DFT results

* rutile SnO2 (P4_2/mnm): DFT (PBEsol) polycrystalline shear modulus in the Voigt-Reuss-Hill approximation 89.47 GPa, Young's modulus E in the Hill approximation 232.6 GPa, C11 233.1 GPa, C12 164.2 GPa, C13 144.7 GPa; vs experiment: shear modulus 98 GPa (polycrystal, ultrasonic), Young's modulus 262 GPa (single crystal, Voigt-Reuss-Hill average of ultrasonic elastic constants), C11 261.7 GPa (single crystal), C12 177.2 GPa (cassiterite (rutile structure), 298 K), C13 155.5 GPa (single crystal)
* Ni6GeSi2 (P-62m): SevenNet-0 (machine-learned potential) polycrystalline shear modulus in the Voigt-Reuss-Hill approximation 42.95 GPa, Young's modulus E in the Hill approximation 119.5 GPa, C11 244.2 GPa, C12 169.1 GPa, C13 164.6 GPa, C33 190.4 GPa
* HfSe2 (P6_3/mmc): PBE+D3(BJ) polycrystalline shear modulus in the Voigt-Reuss-Hill approximation 18.75 GPa, Young's modulus E in the Hill approximation 48.68 GPa, energy difference ΔE with respect to the octahedral 1T phase 175.8 meV atom⁻¹, Hill-averaged Poisson ratio 0.298
* NiCu2Al (R-3m): EAM (force field) polycrystalline shear modulus in the Voigt-Reuss-Hill approximation 26.96 GPa, Young's modulus E in the Hill approximation 72.46 GPa, C11 124.7 GPa, C12 56.23 GPa, C13 43.54 GPa, C33 160.9 GPa
* ScGaO3 (C2/m): DFT (PBEsol) polycrystalline shear modulus in the Voigt-Reuss-Hill approximation 65.14 GPa, Young's modulus E in the Hill approximation 171.2 GPa
* Cd4Se3Te (P3m1): DFT (r2SCAN) polycrystalline shear modulus in the Voigt-Reuss-Hill approximation 14.48 GPa, Young's modulus E in the Hill approximation 39.45 GPa, C11 68.32 GPa, C12 40.34 GPa, C13 34.01 GPa
* Ta2HfSi6 (C222): PET-OMAD-S (machine-learned potential) polycrystalline shear modulus in the Voigt-Reuss-Hill approximation 116.1 GPa, Young's modulus E in the Hill approximation 281.7 GPa
* Hg4SSe3 (P3m1): DFT (PBEsol) polycrystalline shear modulus in the Voigt-Reuss-Hill approximation 14.19 GPa, Young's modulus E in the Hill approximation 39.08 GPa, C11 72.79 GPa, C12 46.47 GPa, C13 38.03 GPa, C33 84.81 GPa